Computed values

[PET-OMat-S (machine-learned potential)] tetragonal Cu2Mg in I4/mmm: mean atomic volume = 14.1 A^3/atom; vs experiment: Cu2Mg (Fd-3m): volume = 14.42 Å³/atom (diffraction)
[mBJ] triclinic ordered InAl0.5Ga0.5Se3 in P1: theoretical electronic band gap = 1.68 eV
[PBEsol0] trigonal ordered Cd0.5Zn0.5O in P3m1, -1.5% equibiaxial strain in (0001): theoretical electronic band gap = 2.04 eV
[HSE06@PBE] monoclinic ordered In0.75Ga0.25Se0.625S0.375 in Pm: theoretical Eg (direct) = 1.240 eV
[B3LYP] cubic SnZrBa2O6 in Fm-3m, P = 5 GPa: theoretical Eg (direct) = 6.259 eV; vs experiment: BaZr0.5Sn0.5O3 (alloy, Pm-3m) at ambient pressure: band gap = 4.2 eV (UV-vis diffuse reflectance at room temperature)
[PBE] Pb2HfTiO6 in Pmm2: longest O–neighbour distance in the first coordination sphere = 2.110 Å
[MACE-MPA-0 (machine-learned potential)] rhombohedral ordered LiTa0.5Nb0.5Se3 in R3: heat of formation = -0.73 eV per atom
[PET-OMat-S (machine-learned potential)] orthorhombic NiCuRu2 in Pmmm: B0 = 226 GPa
[PBEsol] Sn7Si in Cm, +0.75% biaxial strain in the (001) plane: lattice parameter a = 16.89 Å, b-axis lattice constant = 4.546 Å, lattice constant c = 7.799 Å, density ρ = 5.399 g/cc, average distance from each atom to its closest neighbor = 2.725 Å, minimum distance from Si to its nearest neighbors = 2.644 Å
[AM05] orthorhombic CuNiRu in Fmm2, P = 15 GPa: density of states N(E) averaged over approximately EF ± 0.2 eV = 1.305 states/eV per atom, Fermi velocity averaged over the Fermi surface = 2.793 10⁵ m/s
[PBEsol] cubic V2Ti in Fd-3m: mean atomic volume = 14.5 A^3/atom
[LDA] L12 Pt3Pd: B0 = 301 GPa
[PBE] monoclinic SnBi2MgO6 in Cm, P = 2.5 GPa: mean atomic volume = 14.0 A^3/atom
[PBEsol] hexagonal AgCl in P6_3mc: mean atomic volume = 26.0 A^3/atom; vs experiment: AgCl (Fm-3m): volume = 21.33 Å³/atom (diffraction)
[PBEsol] MgMnTe4 in P21/c: density of states N(E) averaged over approximately EF ± 0.4 eV = 0.476 states/eV per atom, spin polarisation near the Fermi level = -52.36 %, largest atomic spin magnetic moment = 1.304 μB
[Buckingham (force field)] rutile TiO2 in P4_2/mnm, uniaxial strain ∥ [001]: -0.8%: strain energy Es = 0.744 meV per atom, σ (uniaxial, tension positive) = -2.953 GPa
[PBEsol] AuO2 in I41/amd (remark: doubtful: it includes the strain energy of another functional's geometry): ΔE (vs. Cmcm phase) = 47.38 meV per atom
[MS2] Ca2LiGe in F-43m: density of states N(E) averaged over approximately EF ± 0.2 eV = 0.621 states/eV per atom
[PBEsol] monoclinic InKP2O7 in C2: mean first-shell distance ⟨R⟩ for the O site = 1.557 Å
[PBEsol] tetragonal GaBiN2 in P4/mmm: density ρ = 9.387 g/cc, average distance from each atom to its closest neighbor = 2.369 Å, lattice parameter a = 3.384 Å, lattice constant c = 4.738 Å, mean distance d_avg of the 6 nearest atoms from the Bi site = 2.385 Å
[HSEsol] Sc3InAl2N6 in Cm, -0.75% biaxial strain in the (001) plane: theoretical Eg (direct) = 2.281 eV
[PBEsol] orthorhombic Co5PtFeMn in Pmmm: density of states N(E) averaged over approximately EF ± 0.2 eV = 1.254 states/eV per atom, spin polarisation near the Fermi level = -37.21 %, largest atomic spin magnetic moment = 2.938 μB
[HSE06] 6H-SiC in P6_3mc, +1.6% equibiaxial strain in (0001): theoretical Eg (direct) = 4.155 eV; vs experiment: unstrained SiC (cubic, F-43m): smallest direct gap = 6.0 eV (300 K)
[r2SCAN] rhombohedral Mo2Hf2CN3 in R-3m: heat of formation = -0.89 eV per atom
[PET-MAD-S 1.6 (machine-learned potential)] orthorhombic Ga2MgGeN4 in Pmm2, +2% equibiaxial strain in (001): strain energy Es = 6.413 meV per atom, average in-plane stress (tensile positive) = 4.300 GPa
[PBEsol] rhombohedral ordered Na0.5Li0.5NbO3 in R3: harmonic mean of the directional hole effective masses = 2.651 m0
[LDA+SOC] trigonal SnTiTe4 in P3m1 (remark: doubtful: it includes the strain energy of another functional's geometry): heat of formation = -0.30 eV per atom
[PBE0] BaSrTi2O6 in P4mm, +2.4% uniaxial strain along [100]: theoretical Eg (direct) = 4.411 eV; vs experiment: BaSrTi2O6 (alloy, Pm-3m): smallest direct gap = 3.96 eV (film, optical transmittance)
[PBE] trigonal SnPb2SeTe2 in P-3m1: Voigt–Reuss–Hill shear modulus = 25.98 GPa, E_Hill = 64.53 GPa, stiffness matrix element C11 = 74.68 GPa, stiffness matrix element C12 = 19.57 GPa, stiffness matrix element C13 = 31.06 GPa
[r2SCAN] cubic Pt2CoFe in F-43m: theoretical electronic band gap = 0.00 eV
[GW (G0W0 from PBE)] tetragonal BaC2 in I4/mmm: theoretical Eg (direct) = 4.156 eV
[PBEsol] orthorhombic HgBaGeSe4 in Ama2, shear strain of +3.6% between the [001] and [010] directions: me* = 0.47 m0